Computed values

r2SCAN meta-GGA predicts that DyCu₂Al₂ in I4/mmm has a resistivity ρ at 300 K of 11.1 uOhm cm. r2SCAN meta-GGA gives Y₇Cu₂P₃S₅ in P3m1 a shear elastic modulus of 51 GPa and a Young's modulus (Y) of 129 GPa. r2SCAN meta-GGA predicts that ScNbB4 in P6/mmm has a shear elastic modulus of 243 GPa and a Young's modulus (Y) of 547 GPa. HSE06 hybrid DFT gives Ba₂CuMoO₆ in I4/mmm (remark: without scattering by spins) a BTE-calculated a-axis lattice thermal conductivity κL at T = 300 K at the HSE06 level of 5.03 W/m·K, a lattice thermal conductivity κb at 300 K from HSE06 BTE calculations of 5.03 W/m·K, a HSE06 κph(300 K) along the crystallographic c axis from the Peierls–Boltzmann equation of 2.75 W/m·K, a κL,avg (300 K, isotopically pure, BTE, HSE06) of 4.30 W/m·K and a largest eigenvalue of the κl tensor at 300 K (HSE06 + BTE) of 5.03 W/m·K. r2SCAN meta-GGA gives Sc₂AlB₆ in P6/mmm a shear elastic modulus of 180 GPa and a Young's modulus (Y) of 415 GPa. HSE06 hybrid DFT predicts that Bi2TiO5 in Cmc21 has a formation energy of -1.92 eV per atom. a model fitted to full electron-phonon transport (PBEsol, on bands fitted to HSE06's) gives AlVO4 in Imma (carriers: holes) an optimal orientation-averaged p-type S²σ from a model fitted to full e-ph matrix elements of 4.9 μW/(cm K²). DD-r²SCANH with spin-orbit coupling gives NaMoIO₆ in P2₁2₁2 a calculated band gap Eg of 5.49 eV. HSE06 hybrid DFT predicts that ZnSbAs in P41212 has a calculated band gap Eg of 1.38 eV. anisotropic Eliashberg theory in r²SCAN predicts that LiPd₃H₄ in Pbam has an anisotropic Migdal–Eliashberg critical temperature Tc calculated with r²SCAN of 9.7 K. r2SCAN meta-GGA predicts that sodium disilicate (Na₂Si₂O₅) in I4₁ has a volume per atom of 13.7 Å^3/atom. When Na2Si2O5 (P21/c) is measured, the volume is 13.64 Å³/atom (diffraction). r2SCAN meta-GGA gives the (110) surface of CaGeAs2 in I-42d a surface energy of 0.54 J/m^2. r2SCAN meta-GGA gives Mg₃MoO₂N₂ in P6₃/mmc a magnetization M of 0.00 μB/atom. r2SCAN meta-GGA predicts that LiVO3 in C2/c has an electronic part of the relative permittivity at the r²SCAN level of 3.40. r²SCAN+rVV10 predicts that zinc-blende magnesium selenide in F-43m has a r2SCAN Boltzmann-transport lattice thermal conductivity κl along the best-conducting direction at 300 K of 25.40 W/m·K. r²SCAN+rVV10 gives Pd₆TeO₈ in Fm-3m a formation energy of -0.62 eV per atom.